- CuPt-ordered Ga2PAs (R3m), (11-20) surface, 3.9 Å film: WC conduction band minimum below the vacuum level 3.75 eV
- alpha-cristobalite SiO2 (#92), (001) facet, 8.9 Å slab: PBEsol conduction band minimum below the vacuum level 3.75 eV; vs experimental value: SiO2 (phase not stated): electron affinity = 0.9 eV
- SnGeSSe (#6), sheet, 2L: rVV10 (remark: doubtful) conduction band minimum below the vacuum level 3.54 eV
- MoTe4Br (#2), sheet, thickness 1 layer: r2SCAN+rVV10 conduction band minimum below the vacuum level 4.06 eV
- Bi2Sb4Se3Te6 (C2/m), sheet, 1 layer: HSE06@PBE conduction band minimum below the vacuum level 4.07 eV
- indium scandium oxide (InScO3) (#194), (10-10) facet, 9.0 Å slab: LDA conduction band minimum below the vacuum level 4.74 eV
- indium gallium aluminum nitride (InGaAl2N4) (#82), (100) facet, 6.8 Å slab: LDA conduction band minimum below the vacuum level 4.86 eV
- magnesium phosphide (Mg3P2) (#164), (11-20) facet, 8.3 Å slab: vdW-DF-cx conduction band minimum below the vacuum level 3.18 eV
- CaMg2Sb2 (P-3m1), (10-11) surface, 7.1 Å film: PBE+D3 conduction band minimum below the vacuum level 3.72 eV
- yttrium scandium indium nitride (YScInN3) (#107), (110) facet, 9.5 Å slab: PBE conduction band minimum below the vacuum level 2.94 eV
- α-cristobalite GeO2 (#92), (001) facet, 5.4 Å slab: PBEsol conduction band minimum below the vacuum level 5.90 eV
- Ge2SSe (#11), sheet, 4L: rVV10 conduction band minimum below the vacuum level 3.77 eV
- zinc oxide (ZnO), (10-10) facet, 5.7 Å slab: PBEsol conduction band minimum below the vacuum level 4.65 eV; vs experimental value: electron affinity = 4.6 eV ((10-10) face)
- WMoO6 (Pmc21), sheet, 1 layer: PBE0@PBE (remark: doubtful) conduction band minimum below the vacuum level 6.89 eV
- TiPI (#156), sheet, thickness 1 layer: LDA (remark: doubtful) conduction band minimum below the vacuum level 3.95 eV
- magnesium zinc fluoride (MgZnF4), (100) film, film thickness ca. 13 Å, Miller indices {110} referred to the underlying tetragonal lattice: PBE+U conduction band minimum below the vacuum level 4.61 eV
- cadmium zinc telluride (CdZnTe2) (#156), (11-20) facet, 4.4 Å slab: PBE+D4 conduction band minimum below the vacuum level 3.15 eV
- BiSbSeTe2, sheet: PBEsol (remark: doubtful) conduction band minimum below the vacuum level 4.50 eV
- ZrSiO4 (#119), (100) facet, 3.7 Å slab: HSE06@PBE conduction band minimum below the vacuum level 2.99 eV
- In2PSb (P3m1), (11-20) surface, 4.4 Å film: PBE+D3 conduction band minimum below the vacuum level 3.56 eV
- orthorhombic TaLaO4, (010) facet, 7.3 Å slab: PBE conduction band minimum below the vacuum level 3.04 eV
- α-CdSO4, (100) facet, 13.1 Å slab: PBE+D3(BJ) conduction band minimum below the vacuum level 4.61 eV
- Cd3S2Se (#44), (010) facet, 6.3 Å slab: TPSS conduction band minimum below the vacuum level 3.95 eV
- rutile TiO2 (P42/mnm), (100) surface, 11.5 Å film: PBEsol conduction band minimum below the vacuum level 5.52 eV; vs experimental value: TiO2 (rutile, P42/mnm): electron affinity = 4 eV
- 6R-PbI2 (#166), sheet, 2L: HSE06@PBE conduction band minimum below the vacuum level 3.58 eV
- Bi4Sb2Te4S5, sheet: vdW-DF-C09 conduction band minimum below the vacuum level 4.90 eV
- Sc2AlN3 (I4/mmm), (110) surface, 11.0 Å film: LDA conduction band minimum below the vacuum level 3.41 eV
- 2H-SiC (P63mc), (10-10) surface, 16.0 Å film, hydrogen-capped: PBEsol conduction band minimum below the vacuum level 2.54 eV
- tungsten molybdenum sulfide (W2MoS6), neutral sulfur vacancy (next to 2 Mo and 1 W) in a sheet, 27-atom supercell: PBEsol conduction band minimum below the vacuum level 4.69 eV
- In3As2Sb (#119), (100) facet, 4.4 Å slab: PW91 conduction band minimum below the vacuum level 3.60 eV
- cadmium zinc selenide (Cd2ZnSe3) (#119), (100) facet, 4.3 Å slab: PBE conduction band minimum below the vacuum level 3.77 eV
- cesium potassium fluoride (CsKF2) (#123), (110) facet, 5.8 Å slab: PBE conduction band minimum below the vacuum level 0.85 eV